[DFT-PBE] RhGe in P63/mmc: volume = 16.2 Å³/atom [experimental value: RhGe (Pnma): volume = 15.01 Å³/atom (diffraction)]
[DFT-PBEsol] IrPtSi in F-43m: elastic constant C44 = 66.96 GPa, Poisson's ratio (Hill average) = 0.333, longitudinal speed of sound in a polycrystal = 5.013 km/s, transverse speed of sound in a polycrystal = 2.511 km/s, elastic Debye temperature = 341.6 K
[PBE+D3(BJ)] orthorhombic tridymite (SiO2) in C222_1, -1% (001) biaxial strain: energy relative to the unstrained cell = 0.789 meV/atom, mean in-plane stress, positive in tension = -0.810 GPa
[PET-OMat-S (machine-learned potential)] Zn2SeTe in R3m (remark: without LO-TO splitting): highest zone-center phonon = 197 cm-1
[DFT-PBEsol] NaSbO3 in P4/mbm: energy relative to the Pnma structure = 30.11 meV/atom
[PW91] cubic LaCoO3 in Pm-3m (remark: doubtful): magnetic moment = 0.31 μB/atom [experimental value: LaCoO3 (phase not stated): saturation moment per atom = 0.12 μB (10 K, tensile-strained epitaxial film on LSAT(110), magnetization curve)]
[DFT-r2SCAN] RhRu7 in Amm2, [001], [100] shear strain component = +1.2%: density of states within about 0.2 eV of the Fermi level = 0.824 states/eV per atom, energy relative to the unstrained cell = 1.136 meV/atom, shear stress = 2.251 GPa
[SevenNet-l3i5 (machine-learned potential)] InAlN2 in P3m1, +1% uniaxial strain along [0001]: volume = 13.4 Å³/atom
[SCAN] L1₀-ordered AgAu, -3% [100] uniaxial strain: density of states within about 0.2 eV of the Fermi level = 0.263 states/eV per atom, mean Fermi velocity = 13.21 10⁵ m/s
[DFT-PBE] SnAg2BaSe4 in I222: volume = 29.5 Å³/atom [experimental value: volume = 27.81 Å³/atom (298 K, diffraction)]
[DFT-PBEsol] PdTe2 in P-3m1: lattice constant a = 4.040 Å, lattice constant c = 5.064 Å, density = 8.389 g/cm³, mean distance to the nearest neighbour = 2.697 Å, shortest distance from Te to its first shell of neighbours = 2.697 Å, longest distance from Te to its first shell of neighbours = 2.697 Å [experimental value: a = 4.04, c = 5.11 Å (hexagonal), density = 8.33 g/cm³ (Cd(OH)2 (C6) type, single crystal, pycnometry)]
[PBE0] zinc-blende ZnSe in F-43m: calculated band gap = 2.67 eV [experimental value: band gap = 2.7 eV (bulk)]
[DFT-PBE] Mg3SSe2 in P3m1, -0.5% uniaxial strain along [11-20]: static dielectric constant = 7.1
[DFT-PBEsol] Cd3ZnS2Se2 in Pm, -1.2% biaxial strain in the (001) plane: electron effective mass = 0.09 m_e
[DFT-PBEsol] M'-LuTaO4 in P2/c, +1% uniaxial strain along [010]: longest distance from Lu to its first shell of neighbours = 2.541 Å, mean transverse strain = -0.189 %
[EAM (force field)] PtAg5 in P-3m1: lowest optical phonon at the zone centre (negative if imaginary) = 32.63 cm⁻¹